Ti3Fe2Zn (space group P4/mmm) by HSE06 hybrid DFT -> volume per atom 13 Å³ per atom
hexagonal La<sub>2</sub>O<sub>3</sub> (space group P-3m1, no. 164) by HSE06 hybrid DFT -> volume per atom 16 Å³ per atom; vs measured: La2O3 (Ia-3): volume 18.62 Å³/atom (diffraction)
BaPdSnSi<sub>2</sub> (space group I4mm, no. 107) by HSE06 hybrid DFT -> volume per atom 22 Å³ per atom
ZrAu2Al (space group P63/mmc) by vdW-DF2 -> volume per atom 20 Å³ per atom